Computed values

r²SCAN+rVV10 run on Ca2CuLiN2 [P4_2/mnm, tetragonal] finished: calculated energy band gap = 1.25 eV
HSE run on 3R-CuGaO2 finished: calculated energy band gap = 2.43 eV; vs experimental value: band gap 2.55 eV (powder, optical absorption)
DD-RSH-CAM with spin-orbit coupling run on InLa3Te6 [P-1, triclinic] finished: calculated energy band gap = 0.85 eV
r²SCAN run on BeO3Zn2 [Imm2, orthorhombic] finished: calculated energy band gap = 2.31 eV
HSE run on Ga2O4Sn [Ama2, orthorhombic] finished: calculated energy band gap = 4.16 eV
G0W0 with spin-orbit coupling run on svabite (As3Ca5FO12) finished: calculated energy band gap = 7.47 eV
G0W0 with spin-orbit coupling run on orthorhombic N2SiZn finished: calculated energy band gap = 5.20 eV
HSE run on Ba2La2O5 [Pnma, orthorhombic] finished: calculated energy band gap = 3.93 eV
HSE run on K2O5Ti2 [C2/m, monoclinic] finished: calculated energy band gap = 5.05 eV
GW (G0W0 from r²SCAN) run on CdI2-type GeI2 [P-3m1, trigonal], start: r²SCAN finished: calculated energy band gap = 2.77 eV; vs experimental value: band gap 2.59 eV (optical measurement)
an optimally tuned hybrid with spin-orbit coupling run on CaLu2O4 [Pnma, orthorhombic] finished: calculated energy band gap = 6.24 eV
HSE run on FKO4SSn [P-1, triclinic] finished: calculated energy band gap = 4.80 eV